At the DFT (r2SCAN) level, Ba3FeN3 [P63/m] shows a volume of 22.6 Å³ per atom.

According to r2SCAN+rVV10, Rb₂Mo₃Tc₃Sb₃Se₃ [Pm] (no spin) has a volume of 25.4 Å³ per atom.

According to DFT (r2SCAN), CaNiSb [F4̄3m] has a volume of 21.8 Å³ per atom.

According to DFT-PBEsol, Ti₆IrSnO [Pmn2₁] has a volume of 14.8 Å³ per atom.

At the DFT (r2SCAN) level, ZnSnTeO6 [P312] shows a volume of 11.7 Å³ per atom.

According to DFT (r2SCAN), MoB2 [P63/mmc] has a volume of 9.5 Å³ per atom. Experiment gives MoB2 (P6/mmm) a volume of 8.36 Å³/atom (diffraction).

At the DFT (r2SCAN) level, Hf₃AlN [Cmcm] shows a volume of 16.6 Å³ per atom.

At the DFT (r2SCAN) level, HfNiH3 [Pnma] shows a volume of 7.6 Å³ per atom.